DFT results

Compound; Space group; System; Functional; Remark; Result
orthorhombic ordered ZrFeGe0.5Si0.5; No. 51; -; r2SCAN; -; "largest atomic moment 2.68 μB; magnetisation 0.60 T; size of the spin polarisation at Fermi level 4 %; lead of parallel spins over the best other order 17 meV per magnetic atom"
Sr3TeS2; P-3m1; -; HSE06; -; calculated band gap 2.33 eV
orthorhombic Ni4C; No. 51; -; r2SCAN; the magnetic order is undecided; "largest atomic moment 0.75 μB; magnetisation 0.23 T; size of the spin polarisation at Fermi level 40 %; lead of parallel spins over the best other order -2 meV per magnetic atom"
orthorhombic CaAlBO4; No. 62; -; an estimate of Ce³⁺'s light (PBEsol ΔSCF and a learned potential's force constants); -; "estimated Stokes shift of Ce³⁺ 0.49 eV; estimated width of each of Ce³⁺'s two emission bands at 300 K 293 meV"
tetragonal CaRhAs2; No. 129; -; a learned potential, on a structure that the potential relaxed and DFT didn't; -; "volume by a learned potential, on a structure that it relaxed and DFT didn't 19.58 Å³ per atom; formation energy by a learned potential, on a structure that it relaxed and DFT didn't -0.811 eV per atom; energy above rivals by a learned potential, on a structure that it relaxed and DFT didn't 95 meV per atom"
Sr4La3Pd17; P-43m; -; r2SCAN; -; "density 9.06 g/cm³; energy above competing phases 59 meV/atom; cohesive energy 4.38 eV/atom; states at Fermi level 0.40 per eV per atom"
orthorhombic Mg7Zn4RuF24; No. 47; -; r2SCAN; -; "shear modulus 44 GPa; Young's modulus 116 GPa"
cubic ErPt3(2 2 1) slab; No. 221; -; r2SCAN; -; surface energy 1.99 J/m²
Ba4IrO6; R-3c; -; HSE06; -; calculated least direct gap 1.56 eV
rhombohedral BaSnF6; No. 148; -; rev-vdW-DF2; -; calculated band gap 5.22 eV
orthorhombic NiCrO4; No. 63; -; r2SCAN+rVV10; -; "largest atomic moment 1.56 μB; magnetisation 0.00 T; lead of parallel spins over the best other order -16 meV per magnetic atom"
Hf3TiGe7TcF32; Cm; -; r2SCAN+rVV10; -; "density 4.57 g/cm³; energy above competing phases 110 meV/atom"
cubic RbCdAs; No. 198; -; r2SCAN; -; volume 32.2 Å³ per atom
trigonal Ti2Pt2N(0001) slab; No. 164; -; r2SCAN; -; work function 4.34 eV
orthorhombic Zn3Ga8O3N8HF(0 1 0) slab; No. 36; -; HSE06, as a correction to r2SCAN+rVV10; -; "ionisation energy by HSE06 8.67 eV; electron affinity by HSE06 at the most stable face 6.19 eV"
Ca4HfN4; P-1; -; r2SCAN; -; "density 4.35 g/cm³; energy above competing phases -10 meV/atom; cohesive energy 5.13 eV/atom"
orthorhombic BeSiN2; No. 29; -; DD-r2SCANH; -; calculated band gap 6.79 eV
orthorhombic RhPd2Au3Be4; No. 38; -; SCAN; -; formation energy -0.50 eV per atom
Tc3Ni; P63/mmc; dilute Cu solute; r2SCAN; -; "heat of solution of Cu 0.19 eV; heat of solution of Cu at saturation 0.19 eV; change of volume by one atom of Cu 1.0 Å³; excess of the heat at saturation over that from the element 0.00 eV"
orthorhombic SrMgPd(1 0 1) slab; No. 62; -; r2SCAN; -; surface energy 0.64 J/m²
BaMgPF; P4/nmm; (101) surface; r2SCAN; -; surface energy 0.74 J/m²
rhombohedral HgAsP; No. 160; -; HSE06; -; calculated least direct gap 1.57 eV
MgPa2O6; P-31m; -; r2SCAN; -; volume 14.2 Å³ per atom
rhombohedral CuGeAsTe(11-26) slab; No. 160; -; r2SCAN+rVV10; -; surface energy 0.55 J/m²